At the AM05 level, Mn2Ni2SeSTe2 in P3m1 (superlattice, 1/1 stacking) shows a V/N of 17.0 Å3/atom.
At the PET-MAD-S 1.6 (machine-learned potential) level, Ti2InN in P63/mmc shows a V/N of 14.4 Å3/atom.
At the DFT (PBE) level, Mg2Co2N in P4/mmm (remark: not the ground state) shows a V/N of 13.2 Å3/atom.
According to r2SCAN+rVV10, WMoSe2S2 in P3m1 (4 + 4 superlattice) has a V/N of 19.3 Å3/atom.
According to MACE-MPA-0 (machine-learned potential), SiGeO4 in Pmma (superlattice, 2/2 stacking) has a V/N of 19.2 Å3/atom.
According to DFT-LDA, Ga4Sb3As in Cm has a V/N of 26.4 Å3/atom.
According to DFT (PBEsol), Al2Ga2SbAs3 in P3m1 (superlattice, 4/4 stacking) has a V/N of 24.3 Å3/atom.
According to DFT (PBE), AgCuNiSn in Pm (2 + 2 superlattice) has a V/N of 16.0 Å3/atom.
At the DFT (PBEsol) level, TaNbO4F2 in Pmma (superlattice, 2/2 stacking) shows a V/N of 15.1 Å3/atom.
According to PET-MAD-S 1.6 (machine-learned potential), Sc2TaVAl2As2 in Pm (superlattice, 2/2 stacking) has a V/N of 17.0 Å3/atom.
According to DFT (PBE), Ti2TaNbMo4 in P21/m (superlattice, 2/2 stacking) has a V/N of 16.4 Å3/atom.
At the SCAN level, CaCl2 in Fm-3m shows a V/N of 24.8 Å3/atom. In the lab, CaCl2 (Pnnm) shows a volume of 28.09 Å³/atom (diffraction).
According to DFT (PBE), Li4Ag2BiSb in P-4m2 (superlattice, 1/1 stacking) has a V/N of 19.2 Å3/atom.
According to DFT (PBEsol), SrGaSi in Pmna (superlattice, 2/2 stacking) has a V/N of 23.3 Å3/atom.
At the MACE-MPA-0 (machine-learned potential) level, TaNb2C3 in Cm shows a V/N of 11.8 Å3/atom.
At the r2SCAN+D3(BJ) level, TaNbMo2S8 in Pm (superlattice, 2/2 stacking) shows a V/N of 18.6 Å3/atom.
According to PET-OMat-S (machine-learned potential), Nb has a V/N of 18.3 Å3/atom. Experiment gives it a volume of 18.56 Å³/atom (diffraction).
At the DFT (PBEsol) level, In2AlGaAs4 in Pm (superlattice, 2/2 stacking) shows a V/N of 25.3 Å3/atom.
At the r2SCAN meta-GGA level, ZrTiSi2N4O2 in P1 (1 + 1 superlattice) shows a V/N of 14.4 Å3/atom.
According to DFT (PBEsol), TaInSeS in Pmm2 (superlattice, 1/1 stacking) has a V/N of 21.7 Å3/atom.
According to DFT (PBE), VCrS4 in P2221 (2 + 2 superlattice) has a V/N of 25.1 Å3/atom.
According to DFT (PBEsol), Na2O in Pn-3m has a V/N of 20.9 Å3/atom. Experiment gives Na2O (Fm-3m) a volume of 14.25 Å³/atom (diffraction).
According to SevenNet-0 (machine-learned potential), B2TaNbO8 in I-4m2 (superlattice, 1/1 stacking) has a V/N of 9.2 Å3/atom.
At the PET-OMat-S (machine-learned potential) level, CsRbAu2Te2 in P2/m (superlattice, 2/2 stacking) (remark: doubtful: it relaxed to a cell whose proportions differ from the given one's by over 8%) shows a V/N of 41.6 Å3/atom.
According to SevenNet-l3i5 (machine-learned potential), TiCrCoNiSb2 in R3m (superlattice, 1/1 stacking) has a V/N of 17.2 Å3/atom.
According to GFN1-xTB (tight binding), zinc-blende SiGe (superlattice, 1/1 stacking) has a V/N of 23.1 Å3/atom.
At the MACE-MPA-0 (machine-learned potential) level, InGaAs2 in Pmc21 shows a V/N of 26.8 Å3/atom.
According to revPBE, MoWRu4Co2 in P-6m2 (superlattice, 1/1 stacking) has a V/N of 13.9 Å3/atom.
At the MACE-MPA-0 (machine-learned potential) level, Y2TlInO2Se2 in Pmm2 (superlattice, 2/2 stacking) shows a V/N of 29.5 Å3/atom.
At the DFT-LDA level, PdPtAu2 in P-6m2 (superlattice, 3/3 stacking) shows a V/N of 15.6 Å3/atom.
At the PET-MAD-S 1.6 (machine-learned potential) level, Ga2Al2AsP2Sb in Pm shows a V/N of 23.1 Å3/atom.
According to PET-MAD-S 1.6+D3(BJ) (machine-learned potential), 3R-MoSSe in R3m has a V/N of 19.1 Å3/atom.